Compound	Space group	Case	Functional	Mean atomic volume [A^3/atom]	experiment
Nb5Cr	No. 65	pressure: 5 GPa	PET-OMat-S (machine-learned potential)	17	-
Ba2YZrO6	No. 12	-	PBEsol	16	-
RaBa2Se3	No. 164	-	r2SCAN	38	-
KB3S5	No. 1	-1.2% [010] uniaxial strain	r²SCAN+D3(BJ)	20	-
Te	R-3	-	r2SCAN	37	Te (P3221): volume 33.77 Å³/atom (diffraction)
La2Zn3Ge	No. 25	-	r2SCAN	23	-
Te3SeO8	No. 5	pressure: 8 GPa	r²SCAN+D3(BJ)-ATM	13	Te3SeO8 (P-1) at ambient pressure: volume 14.64 Å³/atom (diffraction)
Mg2La2Au2Si3Ge	C2	-	r²SCAN+SOC	20	-